Calculated properties

Sn5S3Se7 (space group Cm) by MACE-MPA-0+D3(BJ) (machine-learned potential) => volume 24.5 Å^3/atom
NaCd13 (space group Fm-3c) by PET-OMat-S (machine-learned potential) => volume 24.8 Å^3/atom
Ir3ZnN (space group Pm-3m) by PET-OMat-S (machine-learned potential) => Hill shear modulus 62.86 GPa, isotropic Young's modulus in the Voigt–Reuss–Hill (VRH) scheme 173.3 GPa, elastic constant C11 351.3 GPa, elastic constant C12 181.4 GPa, elastic constant C44 51.31 GPa, νH 0.379
orthorhombic O₄SnTi (space group Pmn2₁, no. 31) by SevenNet-l3i5 (machine-learned potential) => volume 11.7 Å^3/atom
hexagonal TeZn (space group P6₃mc, no. 186) by DFT-PBEsol => volume 27.7 Å^3/atom [lab value: volume = 27.59 Å³/atom (diffraction)]
trigonal MgS₂SeZn₂ (space group P3m1, no. 156) by DFT-PBE => hole effective mass (harmonic mean over directions) 0.369 m_0, Hill shear modulus 25.75 GPa, isotropic Young's modulus in the Voigt–Reuss–Hill (VRH) scheme 67.63 GPa, elastic constant C11 102.1 GPa, elastic constant C12 42.73 GPa
C-type La₂O₃ by DFT-PBEsol => calculated energy gap 3.44 eV [lab value: La2O3 (C-form, Ia-3): optical gap = 5.6 eV (film, onset of strong absorption, UV absorption edge)]
cubic BN (space group F-43m, no. 216) by DFT (LDA) => enthalpy of formation -1.57 eV per atom [lab value: formation enthalpy = -266.9 kJ/mol (powder, 298.15 K, fluorine bomb calorimetry)]